At the LMBJ level, GaAlSb2 in Pmn2_1, #31 shows a theoretical smallest direct gap of 1.020 eV.
According to DD-PBE0, NaAlSbH in P6_3mc, #186 (on the lattice of NaAlAsH) has a theoretical smallest direct gap of 3.379 eV.
At the DFT (LDA) level, Ca4TaNbN6 in C2, #5 shows a theoretical smallest direct gap of 1.480 eV.
At the DFT-HSE06 level, CaSbO2Cl in P2_1/m, #11 (-1% biaxial strain in the (001) plane) shows a theoretical smallest direct gap of 4.921 eV.
At the RS-DDH level, Li5HF4 in R-3m, #166 (+3% biaxial strain in the (0001) plane) shows a theoretical smallest direct gap of 9.213 eV.
According to HSEsol, Mg3CdS4 in Cmmm, #65 has a theoretical smallest direct gap of 2.599 eV.
According to HSE12+SOC, CdTl4Sb4Se in R3m, #160 (remark: doubtful: the k-points may have missed a band edge, or a crossing of bands) has a theoretical smallest direct gap of 0.327 eV.
At the MS-PBEl level, InAlP2 in I-42d (+3% biaxial strain in the (001) plane) shows a theoretical smallest direct gap of 1.739 eV. In experiments on Al0.5In0.5P (alloy, F-43m), the smallest direct gap is 2.69 eV (film, 5 K).
According to HISS+SOC, In2Ga2AlSb5 in R3m, #160 has a theoretical smallest direct gap of 0.272 eV.
At the evGW@r2SCAN level, KBrF2 in P63/mmc shows a theoretical smallest direct gap of 7.943 eV.
At the DFT-HSE06 level, Ga2AlB3N2P4 in Cm, #8 (+0.75% biaxial strain in the (001) plane) shows a theoretical smallest direct gap of 1.061 eV, an energy relative to the unstrained cell of 1.353 meV/atom and a mean in-plane stress, positive in tension of 2.187 GPa.
At the MS1 level, RbO2Cl in Cmcm, #63 shows a theoretical smallest direct gap of 3.682 eV.
At the optB86b-vdW level, RuIn3 in P4_2/mnm, #136 (+1.6% uniaxial strain along [110]) shows a theoretical smallest direct gap of 0.469 eV.
According to HSE12, Tl3Ga3SeS2Te3 in P1, #1 (remark: doubtful) has a theoretical smallest direct gap of 1.226 eV.
At the DD-RSH-CAM level, AgScS2 in P3m1 (on the lattice of AgAlS2) shows a theoretical smallest direct gap of 2.369 eV.
At the HSE06+D3(BJ) level, BiAlSe3 in R3m, #160 shows a theoretical smallest direct gap of 1.208 eV and a hole mass (harmonic mean over directions) of 0.311 m_e.
At the DFT (LDA) level, Li3TaO4 in C2/m, #12 (+2% biaxial strain in the (001) plane, other dimensions held) shows a theoretical smallest direct gap of 2.838 eV. Measurements on unstrained Li3TaO4 (alloy, Fm-3m) find a smallest direct gap of 4.95 eV (diffuse reflectance).
At the DFT-PBEsol level, MgZn4Se3Te2 in R3m, #160 shows a theoretical smallest direct gap of 0.542 eV.
At the optB88-vdW level, Ir4As4TeSe3 in R3, #146 shows a theoretical smallest direct gap of 1.436 eV.
According to DFT-PBEsol, rutile HfO2 (at 2.5 GPa) has a theoretical smallest direct gap of 3.928 eV. Experiment gives HfO2 (phase not stated) at ambient pressure a smallest direct gap of 5.9 eV.
At the DFT-PBEsol level, ZnTe in P6_3mc, #186 (at 2 GPa) shows a theoretical smallest direct gap of 1.424 eV. In the lab, ZnTe (cubic, F-43m) at ambient pressure shows a band gap of 2.25 eV (300 K).
According to DFT-HSE06, CaAl4As4Se in R3m, #160 has a theoretical smallest direct gap of 1.942 eV.
At the DFT-HSE06 level, Ag2HgGeSe2Te2 in Fmm2, #42 (-3% uniaxial strain along [100]) shows a theoretical smallest direct gap of 0.262 eV, an energy relative to the unstrained cell of 3.013 meV/atom and a uniaxial stress, positive in tension of -1.111 GPa.
At the DFT-HSE06 level, CaMn2Bi2 in I4/mmm, #139 (at 0.5 GPa) shows a theoretical smallest direct gap of 0.973 eV and a largest spin moment on one atom of 4.338 μB. As measured, CaMn2Bi2 (trigonal CaAl2Si2-type, P-3m1) at ambient pressure has an ordered moment of 3.85 μB (for Mn, neutron diffraction).
According to WC, TiSiO4 in F-43m, #216 (-1.5% biaxial strain in the (001) plane) has a theoretical smallest direct gap of 4.315 eV.
According to DFT-HSE06, NaPbIrH6 in P3m1, #156 has a theoretical smallest direct gap of 3.292 eV.
According to SCAN0, YBiO3 in R-3, #148 has a theoretical smallest direct gap of 4.807 eV. In the lab, YBiO3 (defective fluorite-type cubic, Fm-3m) shows a smallest direct gap of 3.6 eV (film, spectroscopic ellipsometry and optical transmission).
At the DFT-HSE06 level, ZnO in I4cm, #108 (-4.5% biaxial strain in the (110) plane) shows a theoretical smallest direct gap of 2.692 eV. Measurements on unstrained ZnO (P63mc) find a band gap of 3.37 eV (powder, 10 K, photoluminescence).
At the DFT-HSE06 level, Rb2InBiI6 in R3 (at 1 GPa) shows a theoretical smallest direct gap of 1.278 eV.
At the DD-r2SCANH level, Ba2Ca2P2O in I4/mmm, #139 (on the lattice of Ba2Ca2As2O) shows a theoretical smallest direct gap of 1.676 eV.
At the DFT-HSE06 level, Al5PSb4 in I-4, #82 shows a theoretical smallest direct gap of 2.152 eV.
According to HSE06+D3(BJ), HfS2 in Fd-3m, #227 has a theoretical smallest direct gap of 1.339 eV.